Calculations on ScCu2 (I4/mmm, No. 139) with PBE yield an average volume per atom of 15.3 A^3/atom.
Experimentally, La4Cu6MnS10 (P-1) has a volume of 19.36 Å³/atom (diffraction). Calculations on La4Cu6MnS10 (P-1, No. 2) with optB86b-vdW yield an average volume per atom of 19.0 A^3/atom.
When Ba2SmInTe5 (Cmc21) is measured, the volume is 35.76 Å³/atom (153 K, diffraction). With r²SCAN+D3, we obtain for Ba2SmInTe5 (Cmc21, No. 36) an average volume per atom of 36.7 A^3/atom.
In experiments on MgCr2O4 (Fd-3m), the volume is 10.32 Å³/atom (293 K, diffraction). Calculations on CaTi2O4-type MgCr2O4 with LDA yield an average volume per atom of 8.8 A^3/atom.
In the lab, HfSi (Pnma) shows a volume of 16.97 Å³/atom (diffraction). Calculations on FeB-type HfSi (Pnma) with HSE06+D3 yield an average volume per atom of 16.3 A^3/atom.
With r2SCAN, we obtain for antifluorite Mg2Ge (Fm-3m) an average volume per atom of 21.4 A^3/atom.
With r²SCAN0, we obtain for zinc-blende AlP an average volume per atom of 20.4 A^3/atom.
In the lab, Pd2Si (P-62m) shows a volume of 13.94 Å³/atom (diffraction). With PBE, we obtain for hexagonal Pd2Si an average volume per atom of 14.4 A^3/atom.
Measurements on Na2In2GeSe6 (Cc) find a volume of 28.33 Å³/atom (293 K, diffraction). Calculations on Na2In2GeSe6 (Cc) with r²SCAN0 yield an average volume per atom of 29.1 A^3/atom.
When NaGe3P3 (Pmc21) is measured, the volume is 22.51 Å³/atom (93 K, diffraction). Calculations on NaGe3P3 (Pmc21, No. 26) with rev-vdW-DF2 yield an average volume per atom of 22.6 A^3/atom.
When MnMoO4 (C2/m) is measured, the volume is 14.23 Å³/atom (diffraction). With AM05, we obtain for α-MnMoO4 (C2/m, No. 12) an average volume per atom of 13.9 A^3/atom.
With r²SCANh, we obtain for antiperovskite MgNi3C an average volume per atom of 10.7 A^3/atom.
In experiments on TaCo2 (Fd-3m), the volume is 12.59 Å³/atom (diffraction). With vdW-DF-cx, we obtain for C15 TaCo2 an average volume per atom of 12.3 A^3/atom.
As measured, SnSe2 (P-3m1) has a volume of 25.64 Å³/atom (diffraction). With PET-OMATPES (a learned potential that was trained on r²SCAN), at its own relaxed structure and not DFT's, we obtain for 1T-SnSe2 an average volume per atom of 27.8 A^3/atom.
In the lab, Bi2Te3 (R-3m) shows a volume of 33.87 Å³/atom (diffraction). Calculations on rhombohedral Bi2Te3 (R-3m, No. 166) with r²SCAN0 yield an average volume per atom of 36.1 A^3/atom.
Measurements on W (Im-3m) find a volume of 15.85 Å³/atom (diffraction). Calculations on W (Im-3m, No. 229) with PBE0 yield an average volume per atom of 15.8 A^3/atom.
With optB88-vdW, we obtain for NaH3Se2O6 (P21/c, No. 14) an average volume per atom of 11.8 A^3/atom.
Experimentally, CuGaO2 (R-3m) has a volume of 11.32 Å³/atom (diffraction). Calculations on delafossite CuGaO2 with revTPSS yield an average volume per atom of 11.1 A^3/atom.
In the lab, TiPd3 (Pm-3m) shows a volume of 13.94 Å³/atom (diffraction). With MS2, we obtain for Ni3Ti-type TiPd3 an average volume per atom of 14.6 A^3/atom.
With HSE06+D3, we obtain for cubic perovskite RbCoF3 an average volume per atom of 13.8 A^3/atom.
Measurements on CuSe (P63/mmc) find a volume of 19.31 Å³/atom (diffraction). Calculations on klockmannite CuSe with PBE yield an average volume per atom of 20.5 A^3/atom.
Experimentally, Cs3Sb2I9 (P-3m1) has a volume of 45.73 Å³/atom (diffraction). With BLYP, we obtain for Cs3Sb2I9 (P-3m1, No. 164) an average volume per atom of 56.8 A^3/atom.
Experimentally, ScNi (Pm-3m) has a volume of 15.94 Å³/atom (diffraction). Calculations on ScNi (Pm-3m, No. 221) with RPBE yield an average volume per atom of 16.4 A^3/atom.
Experimentally, Cu12Sb4S13 (I-43m) has a volume of 19.00 Å³/atom (295 K, diffraction). Calculations on tetrahedrite Cu12Sb4S13 with r²SCAN-L yield an average volume per atom of 19.1 A^3/atom.
Experiment gives Dy4GaSbS9 (Aea2) a volume of 21.73 Å³/atom (293 K, diffraction). Calculations on Dy4GaSbS9 (Aea2) with SCAN yield an average volume per atom of 21.7 A^3/atom.
Experiment gives Sm2O3 (C2/m) a volume of 14.97 Å³/atom (diffraction). With rVV10, we obtain for Sm2O3 (C2/m, No. 12) an average volume per atom of 15.4 A^3/atom.
As measured, KAg2SbS4 (I-42m) has a volume of 25.01 Å³/atom (diffraction). With HSE06+D3, we obtain for KAg2SbS4 (I-42m, No. 121) an average volume per atom of 23.9 A^3/atom.
In the lab, La2MgTiO6 (P21/c) shows a volume of 12.10 Å³/atom (diffraction). With r²SCAN+rVV10, we obtain for double perovskite La2MgTiO6 an average volume per atom of 12.1 A^3/atom.
In experiments on CaMoO4 (I41/a), the volume is 12.99 Å³/atom (298 K, diffraction). With PET-MAD (a learned potential that was trained on r²SCAN), at its own relaxed structure and not DFT's, we obtain for scheelite-type CaMoO4 (I41/a) an average volume per atom of 13.0 A^3/atom.
As measured, BaCrO4 (Pnma) has a volume of 15.38 Å³/atom (diffraction). Calculations on BaCrO4 (Pnma, No. 62) with PBE yield an average volume per atom of 16.0 A^3/atom.
With PBE+D3, we obtain for Ti2GaN (P63/mmc, No. 194) an average volume per atom of 12.6 A^3/atom.
As measured, KIO4 (I41/a) has a volume of 17.49 Å³/atom (diffraction). With r²SCAN+rVV10, we obtain for KIO4 (I41/a) an average volume per atom of 16.6 A^3/atom.